DFT results

| crystal | space group | system | experimental value | functional | result |
|---|---|---|---|---|---|
| SrGaTaO5 | C2/c | - | - | r2SCAN | calculated minimum direct band gap 4.229 eV |
| CsRb2TaSe4 | I-42m | lattice parameters set to CsRb2TaPo4 values | - | HSE06 | calculated minimum direct band gap 2.958 eV |
| 2H-tungsten ditelluride | - | uniaxial strain ∥ [0001]: -1% | - | LDA | calculated minimum direct band gap 0.939 eV |
| ordered Sn0.25Ge0.75Se0.75Te0.25 | Pm | biaxial ε∥ = -2.4%, (001) plane | - | r2SCAN+rVV10 | calculated minimum direct band gap 0.479 eV |
| CuGaS2 | R-3m | - | CuGaS2 (chalcopyrite, I-42d): band gap 2.4 eV | LDA | calculated minimum direct band gap 1.294 eV |
| Rb2BaSn2Te4 | C2/m | lattice parameters set to Cs2BaSn2Te4 values | - | HSE06 | calculated minimum direct band gap 1.145 eV |
| Bi2O3 | P-421c | - | band gap 2.58 eV (β, tetragonal) | HSE06 | calculated minimum direct band gap 2.680 eV |
| ordered Mg0.6Cd0.4O | Immm | lattice parameters set to Mg3Zn2O5 values | - | PBEsol | calculated minimum direct band gap 2.621 eV |
| CaAgSb | F-43m | - | CaAgSb (Pnma): hole mass 0.5 m_e (polycrystal, 323 K, Seebeck and Hall data) | HSE06 | calculated minimum direct band gap 0.788 eV; directionally averaged hole effective mass (harmonic mean) 0.096 mₑ |
| La4S2TeSeH4 | C2/m | - | - | DSH+SOC | calculated minimum direct band gap 2.974 eV |
| Ga5AlN6 | P31m | - | - | HSEsol | calculated minimum direct band gap 3.563 eV |
| barium zincate (BaZnO2) | R-3m | - | - | DD-r2SCANH | calculated minimum direct band gap 5.860 eV |
| ordered GaSe0.5S0.5 | R3m | uniaxial strain ∥ [1-100]: +0.5% | - | DD-RSH-CAM+SOC | calculated minimum direct band gap 2.357 eV |
| zinc-blende MgSe | F-43m | - | band gap 4.05 eV (zinc blende, 300 K) | PBEsol+D4 | calculated minimum direct band gap 2.590 eV |
| TiIrP | F-43m | - | - | MGGAC | calculated minimum direct band gap 2.138 eV |
| LiZn2AlO4 | I-42m | - | - | evGW0@PBEsol | calculated minimum direct band gap 4.989 eV |
| ordered Sc0.25In0.5Al0.25N | Cmmm | uniaxial strain ∥ [001]: -3% | - | HSE06 | calculated minimum direct band gap 2.374 eV |
| ordered Cd0.75Hg0.25Se | R3m | - | - | HSE12s | calculated minimum direct band gap 0.979 eV |
| 4H-silicon carbide | - | biaxial ε∥ = +1%, (10-10) plane | unstrained SiC (cubic, F-43m): smallest direct gap 6.0 eV (300 K) | GFN1-xTB (tight binding) | calculated minimum direct band gap 3.080 eV |
| α-Bi2SeO5 | Aem2 | biaxial ε∥ = +3%, (001) plane | - | AK13 | calculated minimum direct band gap 4.071 eV |
| Al5P4As | I-4m2 | at 2 GPa | - | HSE06 | calculated minimum direct band gap 2.316 eV |
| Mg5CdS6 | C2/m | - | - | r2SCAN0 | calculated minimum direct band gap 4.174 eV |
| ZnTeO4 | P2/c | lattice parameters set to ZnWO4 values | - | HSE06 | calculated minimum direct band gap 3.129 eV |
| PdTeO3 | P2_1/m | biaxial ε∥ = +0.5%, (001) plane | - | GW (G₀W₀@r2SCAN) | calculated minimum direct band gap 2.179 eV |